At the r2SCAN meta-GGA level, Ag2SiO3 (P212121) (uniaxial [010] strain of +1.6%) shows a lattice constant a of 4.534 Å, a lattice constant b of 7.093 Å, a lattice constant c of 10.04 Å, a density of 5.999 g/cm³, a mean distance to the nearest neighbour of 1.821 Å and a shortest distance from Ag to its first shell of neighbours of 2.144 Å. In experiments on Ag2SiO3 (P212121), a = 4.527, b = 7.108, c = 9.959 Å (diffraction, on the paper's own axes). In experiments on unstrained Ag2SiO3 (orthorhombic, P212121), the density is 6070 kg/m³.